Calculated properties

According to DFT-r2SCAN, LaNi₃Cu₂(213̄1) (space group P6/mmm) (without spin polarization) has a surface formation energy of 1.74 J m⁻². At the r²SCAN+rVV10 level, BaPbOTe (space group C2/m) shows a K0 of 21 GPa. At the the RPA on formation and cohesion (on r²SCAN's orbitals) level, AuHg (space group Pm3̄m) shows a RPA energy of formation ΔEf of 0.06 eV per atom and an E_coh (RPA) of 1.78 eV per atom. At the r²SCAN+rVV10 level, MgGeBr4 (space group P2/m) shows a K0 of 20 GPa. According to DFT-r2SCAN, kappa-alumina has an atomic volume of 9.0 Å3/atom. Experimentally, Al2O3 (Pna21) has a volume of 9.03 Å³/atom (diffraction). At the r²SCAN+rVV10 level, Ca2Ni7P4 (space group Pmn21) shows a volumetric mass density of 5.99 g/cc, an energy above the convex hull of competing phases of -20 meV per atom, a cohesive energy per atom of 4.88 eV per atom and a D(EF) of 0.55 per eV per atom. At the DFT-r2SCAN level, Cs2MgCl4 (space group I4/mmm) shows a calculated band gap of 5.64 eV. According to DFT-r2SCAN, Nb₃Ga₂(210) (space group P4/mbm) has a surface formation energy of 2.52 J m⁻².